Calculated properties

Na2GeTeO6 [R-3] was studied in MACE-MPA-0 (machine-learned potential) (remark: without LO-TO splitting), where its maximum zone-center phonon frequency (no LO-TO splitting) equals 719 1/cm.
CsPbCO3F [P-6m2] (+0.5% isotropic strain within the (0001) plane) was studied in DFT-r2SCAN, where its E_strain equals 0.272 meV per atom and its mean in-plane stress σ_∥ (positive = tensile) equals 0.475 GPa.
Within DFT-PBEsol, CaZnGe (calcium zinc germanide) [P4/nmm] (remark: doubtful) is found to have a free-carrier plasma energy averaged over all directions of 2.681 eV, an ω_p (basal plane) of 3.148 eV, a bare c-axis plasma frequency ω_p,c of 1.319 eV and a ρ_0 × λ (∥ c) of 79.76 10⁻¹⁶ Ω m².
Within SevenNet-l3i5 (machine-learned potential), Mg8Cu2AlZn [P422] (-1% uniaxial strain along [001]) is found to have an E_strain of 0.401 meV per atom and a σ_uniaxial (tensile > 0) of -0.670 GPa.
Within PET-OMat-S (machine-learned potential), HgInGaTe4 [I-4] is found to have a K_0 of 23 GPa.
Experimentally, unstrained MgTe (F-43m) has a band gap of 3.5 eV (quoted in the Experimental column of Table 1). MgTe (magnesium telluride) [F-43m] (+2% [110] uniaxial strain, lateral dimensions fixed) was studied in DFT-HSE06, where its computed minimum direct energy gap equals 3.105 eV.
CuV2O4 [Fd-3m] was studied in DFT-r2SCAN (remark: not the ground state), where its DOS near E_F (about ±0.4 eV) equals 0.604 states/eV per atom, its spin polarisation in the vicinity of the Fermi level equals 98.96 % and its maximum site-projected spin moment equals 1.400 μ_B.
Sc2GeSi2 [P4/mbm] was studied in SG4 (remark: doubtful), where its DOS near E_F (about ±0.2 eV) equals 0.423 states/eV per atom.
Within optB88-vdW, the Ir-Zn-Cu-Ga compound IrZnCuGa [F-43m] is found to have a DOS near E_F (about ±0.2 eV) of 0.397 states/eV per atom and an average v_F of 8.022 10⁵ m/s.
Within DFT-r2SCAN, B3P2Sb [P3m1] (+1% biaxial strain in the (0001) plane) is found to have an E_strain of 2.937 meV per atom and a mean in-plane stress σ_∥ (positive = tensile) of 3.477 GPa.
Within PET-MAD-S 1.6 (machine-learned potential), the Ta-Pt-Ag compound Ta2PtAg3 [R-3m] is found to have a Hill shear modulus of 65.54 GPa, a Hill-averaged Young's modulus of 175.8 GPa, an elastic tensor component C11 of 283.3 GPa, an elastic tensor component C12 of 152.8 GPa, an elastic tensor component C13 of 126.7 GPa and an elastic tensor component C33 of 281.0 GPa.
CdScGaSe2Te2 [C2] was studied in DFT-r2SCAN, where its E_form equals -0.88 eV atom⁻¹.